First-principles data

Q: What does PBEsol give for Cu3Sr2BaAs3 (space group No. 155)?
A: The average DOS within approximately ±0.4 eV of the Fermi level is 0.256 states/eV per atom, the G_Hill is 39.62 GPa, the E_Hill is 98.31 GPa, the highest zone-center phonon frequency of the computed cell is 228.9 1/cm, the E_mix (ref. SrCuAs and BaCuAs, both P-6m2) is 9.074 meV per atom and the Voigt-Reuss-Hill Poisson ratio ν_VRH is 0.241.

Q: What does optB86b-vdW give for I substituting for Te (3-fold site) in In3Te4 (space group R-3m) (1 in 16)?
A: The average DOS within approximately ±0.4 eV of the Fermi level is 0.261 states/eV per atom.

Task: estimate the WC result for AgTiHfMg (space group No. 35).
Answer: average DOS within approximately ±0.4 eV of the Fermi level 0.691 states/eV per atom

Q: What does r2SCAN give for neutral He at an interstitial site in GaAuCa2 (space group No. 225) (calculated in a cell of 32 atoms)?
A: The average DOS within approximately ±0.4 eV of the Fermi level is 0.533 states/eV per atom.

Q: What does r2SCAN give for a S substitutional on N in Hf4BN2 (space group No. 63) (sublattice concentration 1/12)?
A: The average DOS within approximately ±0.4 eV of the Fermi level is 0.334 states/eV per atom.

Task: estimate the vdW-DF result for Sn2InAu8 (space group No. 12).
Answer: average DOS within approximately ±0.4 eV of the Fermi level 0.320 states/eV per atom

Task: estimate the v2-sregTM result for a Pt substitutional on Zr in cubic zirconium nitride (sublattice concentration 1/27).
Answer: average DOS within approximately ±0.4 eV of the Fermi level 0.293 states/eV per atom

Q: What does AM05 give for manganese(II) nitride (Mn3N2) (space group No. 139)?
A: The average DOS within approximately ±0.4 eV of the Fermi level is 0.651 states/eV per atom and the highest spin moment of any atom is 2.559 Bohr magnetons.
Experimentally, it has an ordered moment of 3.4 μB (for Mn, 11 K, neutron powder diffraction).

Q: What does HSE06+D3(BJ) give for a Sb substitutional on Te (site 2 of 3) in Ti2STe3 (space group No. 6) (sublattice concentration 1/12)?
A: The average DOS within approximately ±0.4 eV of the Fermi level is 0.219 states/eV per atom.

Task: estimate the vdW-DF-C09 result for ZrCo2Al (space group Fm-3m) (remark: doubtful: the smearing may have much effect on the result).
Answer: average DOS within approximately ±0.4 eV of the Fermi level 0.718 states/eV per atom, electron spin polarization in an energy window around EF 14.91 % and highest spin moment of any atom 0.350 Bohr magnetons

Task: estimate the r2SCAN+D3(BJ)-ATM+SOC result for Si substituting for Ga (11-fold site) in TiIrGa5 (space group P4/mmm) (20% Si).
Answer: average DOS within approximately ±0.4 eV of the Fermi level 0.434 states/eV per atom

Q: What does BEEF-vdW give for a Bi substitutional on Sb in Sc4CSb2 (space group No. 139) (sublattice concentration 1/10)?
A: The average DOS within approximately ±0.4 eV of the Fermi level is 0.768 states/eV per atom.

Task: estimate the r2SCAN+D3(BJ) result for a neutral Mg-site vacancy in BiPt6Mg (space group No. 123) (calculated in a cell of 32 atoms).
Answer: average DOS within approximately ±0.4 eV of the Fermi level 0.555 states/eV per atom

Q: What does LDA (VWN) give for Cu4NiCo7 (space group No. 156)?
A: The average DOS within approximately ±0.4 eV of the Fermi level is 0.905 states/eV per atom, the electron spin polarization in an energy window around EF is -39.54 % and the highest spin moment of any atom is 1.644 Bohr magnetons.

Q: What does PBEsol give for PtCo2Fe9 (space group No. 123)?
A: The average DOS within approximately ±0.4 eV of the Fermi level is 0.767 states/eV per atom, the electron spin polarization in an energy window around EF is -19.07 % and the highest spin moment of any atom is 2.725 Bohr magnetons.

Task: estimate the HSE06 result for Te substituting for S (site 2 of 4) in a sheet of TaMo3S4Se4 (1 in 12).
Answer: average DOS within approximately ±0.4 eV of the Fermi level 0.196 states/eV per atom

Task: estimate the r2SCAN-L result for Al4Au2PtPdCa2 (space group No. 38).
Answer: average DOS within approximately ±0.4 eV of the Fermi level 0.478 states/eV per atom and E_mix (ref. CaPtAuAl2 and CaPdAuAl2, both I4mm) -0.670 meV per atom

Q: What does PBEsol give for a B substitutional on Si (site 10 of 10) in Sn2Si5 (space group No. 1) (sublattice concentration 1/20)?
A: The average DOS within approximately ±0.4 eV of the Fermi level is 0.112 states/eV per atom.

Q: What does PBEsol give for a Ge substitutional on Sb (8-fold site) in Zr2CuSb3 (space group No. 115) (sublattice concentration 1/12)?
A: The average DOS within approximately ±0.4 eV of the Fermi level is 0.588 states/eV per atom.

Task: estimate the r2SCAN result for an Au substitutional on Rh in PtRh2Zr5 (space group No. 69) (sublattice concentration 1/8).
Answer: average DOS within approximately ±0.4 eV of the Fermi level 1.019 states/eV per atom

Task: estimate the HSE06 result for a neutral Ir-site vacancy (next to 10 Ir and 2 Nb) in Ir8Nb (space group No. 139) (calculated in a cell of 27 atoms).
Answer: average DOS within approximately ±0.4 eV of the Fermi level 0.715 states/eV per atom

Task: estimate the BEEF-vdW result for Zr3Ni4Si4 (space group Immm).
Answer: average DOS within approximately ±0.4 eV of the Fermi level 0.422 states/eV per atom

Q: What does rVV10 give for V substituting for Ta in Ta2PdS6 (space group C2/m) (16.7% V)?
A: The average DOS within approximately ±0.4 eV of the Fermi level is 0.179 states/eV per atom.

Task: estimate the AM05 result for InRh8Ca3 (space group No. 160).
Answer: average DOS within approximately ±0.4 eV of the Fermi level 1.083 states/eV per atom

Q: What does optB88-vdW give for Ta substituting for Ti in HfTiSe3Te (space group P21/m) (1 in 4)?
A: The average DOS within approximately ±0.4 eV of the Fermi level is 0.453 states/eV per atom.

Task: estimate the PBEsol result for a neutral Ga antisite on the Pd site (site 2 of 3) in Ga3CuPd4La2 (space group No. 115) (calculated in a cell of 30 atoms).
Answer: average DOS within approximately ±0.4 eV of the Fermi level 0.607 states/eV per atom

Task: estimate the r2SCAN+SOC result for a neutral In-site vacancy (next to 4 As) in Al3In3N2As4 (space group No. 156) (calculated in a cell of 36 atoms).
Answer: average DOS within approximately ±0.4 eV of the Fermi level 0.210 states/eV per atom

Task: estimate the HSEsol result for a neutral Ta interstitial in RuTa3Se8 (space group No. 8) (calculated in a cell of 24 atoms).
Answer: average DOS within approximately ±0.4 eV of the Fermi level 0.272 states/eV per atom

Task: estimate the MS1 result for a neutral Au-on-U antisite in UAu2Al2 (space group Cmme) (30-atom cell) (remark: not the ground state).
Answer: average DOS within approximately ±0.4 eV of the Fermi level 0.783 states/eV per atom, electron spin polarization in an energy window around EF 41.58 %, total spin moment per cell 14.03 Bohr magnetons and highest spin moment of any atom 2.544 Bohr magnetons

Task: estimate the PBEsol result for Zr5C3Sn2 (space group No. 2).
Answer: average DOS within approximately ±0.4 eV of the Fermi level 0.297 states/eV per atom

Task: estimate the GAM result for CoIrMnGe (space group No. 216).
Answer: average DOS within approximately ±0.4 eV of the Fermi level 0.326 states/eV per atom, electron spin polarization in an energy window around EF 50.45 % and highest spin moment of any atom 3.543 Bohr magnetons

Q: What does HSE06 give for an In substitutional on Sn (4-fold site) in Sn3GaZn4Sr2 (space group No. 115) (sublattice concentration 1/12)?
A: The average DOS within approximately ±0.4 eV of the Fermi level is 0.221 states/eV per atom.